Task: estimate the r²SCAN+rVV10 result for GaTeI (space group Pnnm) (gap: own, wavelength: 589, thickness: 500).
Answer: Δn at 589 nm 0.543

Q: What does an independent-particle absorption spectrum (r²SCAN+rVV10, shifted to HSE06's gap) give for ZnRb4O3 (space group No. 2)?
A: The Δn at 589 nm is 0.085, the optical constant n at 589 nm is 1.81 and the calculated absorption onset offset E_onset − Eg is 0.09 eV.

Task: estimate the an independent-particle absorption spectrum (r²SCAN, shifted to HSE06's gap) result for Si2As6O7 (space group No. 148).
Answer: Δn at 589 nm 0.376, optical constant n at 589 nm 2.10 and calculated absorption onset offset E_onset − Eg 0.18 eV

Q: What does an independent-particle absorption spectrum (r²SCAN, shifted to HSE06's gap) give for RbCsBr6 (space group No. 166)?
A: The Δn at 589 nm is 1.233, the optical constant n at 589 nm is 2.15 and the calculated absorption onset offset E_onset − Eg is 0.22 eV.

Task: estimate the an independent-particle absorption spectrum (r²SCAN+rVV10, shifted to HSE06's gap) result for Br4Cl3F (space group No. 38).
Answer: Δn at 589 nm 1.379, optical constant n at 589 nm 2.38 and calculated absorption onset offset E_onset − Eg 0.18 eV

Task: estimate the an independent-particle absorption spectrum (r²SCAN, shifted to HSE06's gap) result for Ga4Si3O8 (space group No. 2).
Answer: Δn at 589 nm 1.084, optical constant n at 589 nm 1.99 and calculated absorption onset offset E_onset − Eg 0.17 eV

Task: estimate the an independent-particle absorption spectrum (r²SCAN, shifted to HSE06's gap) result for Hf3ZrO4Se4 (space group R3).
Answer: Δn at 589 nm 0.017, optical constant n at 589 nm 2.84 and calculated absorption onset offset E_onset − Eg 0.72 eV

Q: What does an independent-particle absorption spectrum (r²SCAN+rVV10, shifted to HSE06's gap) give for TaLi3Se4 (space group No. 215)?
A: The Δn at 589 nm is 0.000, the optical constant n at 589 nm is 2.14 and the calculated absorption onset offset E_onset − Eg is 0.37 eV.

Task: estimate the an independent-particle absorption spectrum (r²SCAN, shifted to HSE06's gap) result for NbNa3S4 (space group No. 217).
Answer: Δn at 589 nm 0.000, optical constant n at 589 nm 2.49 and calculated absorption onset offset E_onset − Eg 0.00 eV

In experiments on Ga2MgSe4 (I-4), the size of the birefringence is 0.048 (at 546 nm, polarizing microscope with Berek compensator).
Q: What does an independent-particle absorption spectrum (r²SCAN+rVV10, shifted to HSE06's gap) give for Ga2MgSe4 (space group No. 164)?
A: The Δn at 589 nm is 0.195, the optical constant n at 589 nm is 2.72 and the calculated absorption onset offset E_onset − Eg is 0.96 eV.